Ta (100)/GaSe monolayer junction | r²SCAN+rVV10 (remark: the sheet didn't stay whole) | unrelaxed work of separation W_sep 5.39 J m⁻² | interlayer distance 1.61 Å | contact work function 3.99 eV | VL shift on addition of the two-dimensional layer 1.15 eV
In2Se3-oct on GeH | r²SCAN+rVV10 (remark: unreliable, as it has next to no gap) | interlayer adhesion energy 8.62 meV/Å^2 | interlayer distance 2.68 Å | interface dipole Δ 0.515 eV
P4/mbm Ta3B2(110) on Pnma NdGaO3(100) | r²SCAN+rVV10 | smallest cross-interface atomic separation 1.94 Å | interface dipole Δ 0.478 eV
LaOI/ZrSe3 bilayer | r²SCAN+rVV10 | interlayer adhesion energy 12.3 meV/Å^2 | interlayer distance 3.68 Å | interface dipole Δ -0.0296 eV
MoSi2-type OsAl2 (001)/6H SiC (10-10) interface | r²SCAN+rVV10 with HSE06 band edges | valence band offset of OsAl2 with respect to SiC 1.31 eV | conduction band offset of OsAl2 with respect to SiC -0.566 eV
brownmillerite Ca2Al2O5 (010)/orthorhombic YAlO3 (100) | r²SCAN+rVV10 | ideal work of separation 3.19 J m⁻² | smallest cross-interface atomic separation 1.75 Å | interface dipole Δ 0.102 eV
body-centered cubic Na (110)/CrB-type NiB (010), lattice match 2 | r²SCAN+rVV10 | ideal work of separation 1.46 J m⁻² | smallest cross-interface atomic separation 2.75 Å | work function of Na minus that of NiB -2.19 eV
In0.3125Al0.5Ga0.1875N/In0.1875Al0.8125N on ZnO(0001) | HSE06 with spin–orbit coupling | conduction band offset of In0.1875Al0.8125N with respect to In0.3125Al0.5Ga0.1875N 0.675 eV
tetragonal Cu2CdSiTe4 (001)/cubic Si (100) interface | r²SCAN+rVV10 with HSE06 band edges | valence band offset of Cu2CdSiTe4 with respect to Si 0.466 eV | conduction band offset of Cu2CdSiTe4 with respect to Si 0.490 eV
F-43m AlAs(100) on P4/nmm BiOI(001), fit 2 | r²SCAN+rVV10 with HSE06 band edges | valence band offset of AlAs with respect to BiOI 1.71 eV | conduction band offset of AlAs with respect to BiOI 1.68 eV
tetragonal Na2HgO2 (110)/cubic GaAs (110) interface | r²SCAN+rVV10 with HSE06 band edges | valence band offset of Na2HgO2 with respect to GaAs -2.78 eV | conduction band offset of Na2HgO2 with respect to GaAs -1.30 eV
ZrSe2/WS2 bilayer | r²SCAN+rVV10 | interlayer adhesion energy 15.8 meV/Å^2 | interlayer distance 3.40 Å | interface dipole Δ 0.0583 eV
face-centered cubic Pt (111)/rhombohedral MgB9N (0001) | r²SCAN+rVV10 | smallest cross-interface atomic separation 2.20 Å | interface dipole Δ 1.55 eV
hexagonal Ta2GaC (0001)/cubic Xe (111) | r²SCAN+rVV10 (remark: this method failed a lab check: work of separation) | ideal work of separation 0.191 J m⁻²
face-centered cubic Al (100)/tetragonal Bi2O2Se (112), lattice match 4 | r²SCAN+rVV10 with HSE06 band edges (remark: this method failed a lab check: a barrier's change between two metals on one substrate) | electron barrier height -0.632 eV | hole barrier height 1.58 eV
Pnnm PtGe2(110) on Fddd Ag2SO4(011) | r²SCAN+rVV10 | smallest cross-interface atomic separation 2.05 Å | interface dipole Δ -0.456 eV
8H-SZn [P63mc] | DFT-r2SCAN | formation energy per atom -0.98 eV/atom; vs expt.: SZn (phase not stated): formation enthalpy -201 kJ/mol (298 K)
cubic BAs (110)/cubic Ge (110) interface, lattice match 4 | r²SCAN+rVV10 with HSE06 band edges | valence band offset of BAs with respect to Ge -0.219 eV | conduction band offset of BAs with respect to Ge 0.864 eV
Ga2O3 (01−12) (corundum structure) with a Tl (0001) overlayer | r²SCAN+rVV10 | interfacial distance 2.47 Å
fcc Cu (111)/tetragonal BaTe2 (100) | r²SCAN+rVV10 | smallest cross-interface atomic separation 2.57 Å | interface dipole Δ 0.718 eV
rock-salt SrO [Fm-3m] | DFT-r2SCAN | bulk modulus B 94 GPa; vs expt.: bulk modulus 91.3 GPa (powder)
R3m MoS2(0001) on P-4m2 Ga2AsP(112) [zincblende (110)] | r²SCAN+rVV10 | ideal work of separation 0.264 J m⁻² | smallest cross-interface atomic separation 3.44 Å | interface dipole Δ 0.113 eV
hexagonal MoP (0001)/antifluorite Na2O (111), lattice match 2 | r²SCAN+rVV10 with HSE06 band edges (remark: this method failed a lab check: a barrier's change between two metals on one substrate) | electron barrier height 2.69 eV | hole barrier height 0.899 eV
YOBr on HfS3 | r²SCAN+rVV10 | interlayer adhesion energy 13.2 meV/Å^2 | interlayer distance 3.47 Å | interface dipole Δ -0.0320 eV
CH/CdI2 bilayer | r²SCAN+rVV10 | interlayer adhesion energy 10.9 meV/Å^2 | interlayer distance 2.97 Å | interface dipole Δ -0.00117 eV
CuAu-I-type MnPt (110)/TiO2 (112) (I41/amd) | r²SCAN+rVV10 with HSE06 band edges (remark: this method failed a lab check: a barrier's change between two metals on one substrate) | electron barrier height 0.454 eV | hole barrier height 3.14 eV
R3m RbIO3(11-20) on I-42d CuGaS2(110), fit 2 | r²SCAN+rVV10 | ideal work of separation 0.562 J m⁻² | smallest cross-interface atomic separation 1.95 Å | interface dipole Δ -0.985 eV
In0.125Al0.8125Ga0.0625As0.125P0.875/Al0.5625Ga0.4375As on GaP0.875Sb0.125(110) | HSE06 with spin–orbit coupling | conduction band offset of Al0.5625Ga0.4375As with respect to In0.125Al0.8125Ga0.0625As0.125P0.875 0.167 eV | valence band offset of In0.125Al0.8125Ga0.0625As0.125P0.875 with respect to Al0.5625Ga0.4375As -0.697 eV | calculated band gap Eg of In0.125Al0.8125Ga0.0625As0.125P0.875 2.09 eV | calculated band gap Eg of Al0.5625Ga0.4375As 1.56 eV
MoxW1−xTe2 (x = 0.25)/HfS2 bilayer | HSE06 with r²SCAN's spin-orbit shift (remark: unreliable, as it has next to no gap) | calculated band gap Eg of HfS2 2.01 eV | calculated band gap Eg of Mo0.25W0.75Te2 1.22 eV
tetragonal CdSnAs2 (101)/trigonal CaMg2N2 (0001) | r²SCAN+rVV10 | ideal work of separation 0.661 J m⁻² | smallest cross-interface atomic separation 1.97 Å | interface dipole Δ 2.16 eV
cubic Lu2Ti2O7 (100)/cubic RbI (100) interface | r²SCAN+rVV10 with HSE06 band edges | valence band offset of Lu2Ti2O7 with respect to RbI -0.448 eV | conduction band offset of Lu2Ti2O7 with respect to RbI -0.782 eV
R-3m Y2C(10-14) on R-3c Ga2O3(01-12) | r²SCAN+rVV10 with HSE06 band edges (remark: this method failed a lab check: a barrier's change between two metals on one substrate) | electron barrier height 0.409 eV | hole barrier height 4.23 eV